Crystal; Space group; Case; Theory; Remark; Result; observed
MnNi3Al2; P-3m1, #164; -; DFT (r2SCAN); -; volume 11.9 Å³ per atom; -
tetragonal double perovskite Sr2CdWO6; I4/m; -; DFT (r2SCAN); -; net moment 0.00 μB per atom; -
K3Li2Be6F17; R-3, #148; -; r²SCAN+rVV10; -; energy of formation -3.37 eV per atom; -
K2AgMnBr6; P21/c, #14; -; r²SCAN+U; -; energy of formation -1.28 eV per atom; -
NaLi2AlH6; R-3, #148; -; DFT (r2SCAN); -; "density 1.27 g/cm³; energy above competing phases 16 meV/atom; cohesive energy 2.49 eV/atom"; -
hexagonal Nd(OH)3; -; no spin; r²SCAN+rVV10; 4f levels left out; calculated least direct gap 4.23 eV; -
Cs3V4F12; R3m, #160; -; r²SCAN+U; -; calculated band gap 0.33 eV; -
MnHg8O; C2/m; -; DFT (PBEsol); -; energy of formation -0.23 eV per atom; -
BaMg2Sb2; I4/mmm, #139; -; HSEsol; -; calculated band gap 0.75 eV; -
Sm2ZrN3; P-3m1; -; DFT (PBE); 4f moments left out; net moment 0.00 μB per atom; -
KMgVO4; Cc, #9; -; r²SCAN+rVV10; -; energy of formation -2.69 eV per atom; -
KAgCl3; C2/m, #12; -; r²SCAN+rVV10; -; net moment 0.00 μB per atom; -
TbNi2Si2; I4/mmm, #139; -; DFT (PBE); -; volume 15.1 Å³ per atom; volume 14.90 Å³/atom (diffraction)
Cs3FeAuO4; C2/c, #15; -; DFT (r2SCAN); -; "largest atomic moment 3.59 μB; magnetisation 0.00 T"; -
Ta3MnCo8; P-4m2, #115; -; DFT (r2SCAN); -; "largest atomic moment 3.60 μB; magnetisation 1.15 T; size of the spin polarisation at Fermi level 11 %; lead of parallel spins over the best other order 34 meV per magnetic atom"; -
NaSbSe2; C2/c; -; r²SCAN+rVV10; -; net moment 0.00 μB per atom; -